According to DFT-r2SCAN, Lu2YMg3 (P4/mmm) has a calculated Eg of 0.00 eV. According to DFT-r2SCAN, LiScZn2Ge2 (P-3m1) has a calculated Eg of 0.00 eV. At the DFT-PBE level, Hf2WB6 (R-3m) shows a calculated Eg of 0.00 eV. According to HSEsol, Al2TeS2 (Cmc21) has a calculated Eg of 3.07 eV. According to DFT-r2SCAN, FrAtBr (Cmmm) has a calculated Eg of 1.82 eV. According to DD-r²SCANH with spin-orbit coupling, Na2ZnTiO4 (C2221) has a calculated Eg of 6.82 eV. According to HSEsol, Cs4RbBr5 (Immm) has a calculated Eg of 5.43 eV. According to DFT-HSE06, half-Heusler ErPtSb (remark: 4f levels left out) has a calculated Eg of 0.67 eV. According to DFT-HSE06, rock salt copper iodide has a calculated Eg of 0.86 eV. Experimentally, CuI (F-43m) has a band gap of 3.12 eV. At the DFT-HSE06 level, BiScO2Br2 (P4mm) shows a calculated Eg of 3.83 eV. At the DFT-HSE06 level, Lu2O2Se (lutetium oxyselenide) (P-3m1) shows a calculated Eg of 3.00 eV. According to DFT-HSE06, Cu2WO4 (Imm2) has a calculated Eg of 1.58 eV. In the lab, Cu2WO4 (P1) shows a band gap of 1.97 eV (powder, diffuse reflectance).